Computed values

Crystal & Space group & System & Functional & Remark & Volume per atom [Å³/atom] & measured \\
\hline
Y$_6$Hg$_2$AlIn$_3$ & I4mm & - & PET-MAD-S 1.6 (machine-learned potential) & - & 25.7 & - \\
Hg$_3$SSe$_2$ & P3m1 & -1.6% uniaxial strain parallel to [11$\bar{2}$0] & PBE0 & - & 28.0 & - \\
Al$_4$Si & I4/m & - & MACE-MPA-0 (machine-learned potential) & - & 15.8 & - \\
HfIr$_2$Zn & P4/mmm & - & DFT (PBEsol) & - & 15.1 & - \\
Ir$_6$Zn$_3$ZrAl$_2$ & Immm & (100) in-plane biaxial strain of +0.75% & HISS & - & 14.1 & - \\
CrSi$_2$ & Fddd & - & HSEsol & - & 11.2 & CrSi2 (P6422): volume = 12.02 Å³/atom (diffraction) \\
Pb$_3$CdTe$_2$S$_2$ & Pmmm & - & SevenNet-l3i5 (machine-learned potential) & - & 30.0 & - \\
B2 TiCo & Pm-3m & +2% biaxial strain in the (110) plane & DFT-LDA & doubtful & 12.4 & - \\
Rb$_2$Na$_2$SeTe & P4mm & - & DFT-LDA & - & 31.6 & - \\
ScInS$_3$ & P2$_1$/m & - & HSE06+D3 & - & 24.7 & - \\
D022-Mn$_3$Ga & I4/mmm & +1% uniaxial strain parallel to [001] & r2SCAN meta-GGA & - & 13.4 & - \\
HfS$_3$ & P2$_1$/m & -3% uniaxial strain parallel to [010] & rev-vdW-DF2 & - & 20.1 & - \\